Calculated properties

(100) NiPdGeSi surface (No. 31), d$_{slab}$ = 10.0 Å by MACE-MPA-0 (machine-learned potential) -> surface energy 1.3 J/m2
Ba3Pd6P3Sb2As (Cm) by PET-OMAD-S (machine-learned potential) -> shear modulus (Hill average) 26.27 GPa, Young's modulus (Hill average) 68.39 GPa, highest zone-centre vibration of the computed cell 286.7 cm⁻¹, energy of mixing from BaPd2PAs and BaPd2PSb in the P4mm structure 4.838 meV/atom
ordered Mg$_{0.25}$Cd$_{0.5}$Zn$_{0.25}$S (No. 6), neutral cadmium antisite on the zinc site, 32-site supercell, all Δμ = 0 relative to the elemental phases by PBEsol -> formation energy 0.2 eV
2H-MoS$_{2}$ (No. 194), neutral vacancy on the sulfur sublattice, 24-atom supercell, Mo-rich conditions by LDA (remark: doubtful: it includes the strain energy of another functional's geometry) -> formation energy 1.9 eV
(100) beta-Sn-type InSb surface, d$_{slab}$ = 9.0 Å by PET-OMat-S (machine-learned potential) -> surface energy 0.3 J/m2
(11$\bar{2}$0) Al$_{3}$BAs$_{4}$ surface (No. 160), d$_{slab}$ = 5.8 Å by PBE -> ionization energy 4.5 eV
InBP$_{2}$ (No. 156), neutral vacancy on the phosphorus sublattice (4-fold site), 36-site supercell, all Δμ = 0 relative to the elemental phases by PET-OMat-S (machine-learned potential) -> formation energy -0.5 eV
Mg2HgZnO4 (Amm2) by PBE -> formation energy -1.7 eV/atom
moganite (SiO$_{2}$) (No. 15) by HSE06@PBE -> calculated smallest direct gap 7.974 eV; vs measured: SiO2 (P42/mnm): optical gap 8.75 eV (single crystal, 290 K, optical absorption threshold)
RuCoNiSi6 (Imm2), (100) surface, 7.6 Å film by PET-OMat-S (machine-learned potential) -> surface energy 1.4 J/m2
W$_{3}$Ge$_{2}$Si$_{4}$ (No. 42), neutral vacancy on the germanium sublattice, 27-atom simulation cell by PBEsol -> density of states within about 0.4 eV of the Fermi level 0.346 states/eV per atom
SiGe$_{2}$N$_{4}$ (No. 122) by PBEsol -> volume 11 Å³/atom
(001) CdCs$_{2}$F$_{4}$ surface (No. 139), d$_{slab}$ = 14.9 Å by vdW-DF-cx -> electron affinity 1.7 eV
(001) MgK$_{2}$H$_{2}$F$_{2}$ surface (No. 139), d$_{slab}$ = 19.9 Å by PBE -> calculated smallest direct gap 3.663 eV
Sn3SiC4 (P-43m) by HSE06 -> calculated widest gap near the Fermi level 2.388 eV, calculated gap between filled and empty levels 2.388 eV
(100) ordered PbSe$_{0.6}$Te$_{0.4}$ surface (No. 12), d$_{slab}$ = 12.9 Å by revPBE -> electron affinity 3.7 eV
TaMoSe3Te (P3m1), P substituting for Te, 1 in 4 by rev-vdW-DF2 -> density of states within about 0.4 eV of the Fermi level 0.447 states/eV per atom
Al5GaN6, (10-10) film, about 9 Å thick ({11-20} on the underlying hexagonal axes), with B for the outermost Al by PBEsol -> electron affinity 3.0 eV
(110) ordered W$_{0.5}$Mo$_{0.5}$Si$_{2}$ surface (No. 67), d$_{slab}$ = 7.8 Å by rSCAN -> work function 4.9 eV
C, Si substituting for C in a sheet, 1 in 32 by PBEsol (remark: doubtful) -> ionization energy 4.5 eV
(110) rock-salt ZrN surface, d$_{slab}$ = 6.4 Å by PBEsol -> surface energy 3.0 J/m2
ordered CuMnAs$_{0.5}$Sb$_{0.5}$ (No. 99), neutral vacancy on the copper sublattice, 24-site supercell, all Δμ = 0 relative to the elemental phases by PBEsol -> formation energy -0.2 eV
(11$\bar{2}$0) Cs$_{2}$O surface (No. 166), d$_{slab}$ = 8.5 Å by PBE -> calculated band gap 0.6 eV; vs measured: bulk Cs2O (R-3m): band gap 2.0 eV
Sr2SnBiP2 (P4mm) by r2SCAN -> lowest optical phonon at the zone centre (negative if imaginary) 27.94 cm⁻¹